Computed values

Crystal	Symmetry	System	Theory	Remark	Result
cubic calcium ruthenium germanide (CaRuGe3)	Pm-3n	(211) face	r2SCAN	-	surface energy σ 1.18 J m⁻²
rhombohedral lithium magnesium tungsten nitride (Li2Mg3W5N10)	R3m	-	r2SCAN	-	G 130 GPa; modulus of elasticity 328 GPa
tetragonal LiMgZnInO4	I-4m2	-	a hybrid's calculation of manganese's light (HSE06 ΔSCF on r2SCAN+U's structure, scaled to measurement)	-	Eem(Mn²⁺) 1.84 eV
monoclinic DyTiO3Cl	C2/m	-	HSE06	4f levels left out	calculated smallest direct band-gap energy Eg,dir 4.97 eV
monoclinic copper hafnium oxide (Cu3HfO4)	C2/m	-	r2SCAN	-	ρ_calc 6.90 g/cm3; energy above the convex hull of competing phases 100 meV/atom; cohesive energy 5.39 eV atom⁻¹
cubic Ba3La2Si3O12	Ia-3d	-	r2SCAN	-	net magnetization 0.00 μ_B/atom
monoclinic LiMgScNb6O11	P21/m	-	HSE06	-	calculated electronic band gap 1.11 eV
PtTl	P6/mmm	(10-12) surface	r2SCAN	-	surface energy σ 0.73 J m⁻²
hexagonal Cs3LaThSnS6(10-10) slab	P6322	-	r2SCAN+rVV10	-	surface energy σ 0.50 J m⁻²
chalcopyrite MgSnP2	-	-	r2SCAN	-	net magnetization 0.00 μ_B/atom
monoclinic strontium vanadium oxide (Sr2V3O9)	Cc	-	r2SCAN+U	-	net magnetization 0.00 μ_B/atom
tetragonal yttrium zinc fluoride (Y2ZnF8)	I-4	-	DD-r2SCANH with spin-orbit coupling	-	excess of the smallest direct bandgap over the fundamental bandgap at the DD-r2SCANH level 0.00 eV
hexagonal yttrium cobalt germanide (Y3Co8Ge)	P63/mmc	compare: mixture	LDA	-	LDA equilibrium volume 13.40 A^3/atom; LDA-calculated formation enthalpy ΔHf at 0 K -0.301 eV atom⁻¹; highest LDA on-site magnetic moment 0.56 Bohr magnetons
tetragonal LiIn4Al3As6Te2	P-4	-	r2SCAN+rVV10	-	cell volume per atom 26.8 A^3/atom
monoclinic Ti2SnSeS4(100) slab	P21/c	-	r2SCAN+rVV10	-	surface energy σ 0.19 J m⁻²
alpha-Ga4GeO8	C2/m	-	DD-RSH-CAM with spin-orbit coupling	-	calculated electronic band gap 5.90 eV
CrVO4-type TlPO4	-	-	HSE06	-	calculated smallest direct band-gap energy Eg,dir 2.97 eV; bandgap calculated with spin–orbit coupling (SOC) 2.56 eV
BaSrCdMoO6	P21	-	r2SCAN+rVV10	-	net magnetization 0.00 μ_B/atom
orthorhombic CsAlGeO4	Pma2	-	HSE06	-	calculated smallest direct band-gap energy Eg,dir 4.67 eV; bandgap calculated with spin–orbit coupling (SOC) 4.66 eV
orthorhombic Cs2Sr2TiNb2O10(100) slab	Fmm2	-	r2SCAN	-	VBM depth below vacuum 2.77 eV
monoclinic CsRbCa2HfNb2O10	P21/c	-	r2SCAN	-	cell volume per atom 14.6 A^3/atom
triclinic BiAl(AsO3)(BO3)	P1	-	r2SCAN	-	cell volume per atom 14.7 A^3/atom
cubic Ti-Fe-Co-Ga compound Ti2FeCo3Ga2	Pn-3m	-	r2SCAN	-	formation enthalpy -0.44 eV atom⁻¹
Li6O2Te	Pbam	-	HSE06	-	net magnetization 0.00 μ_B/atom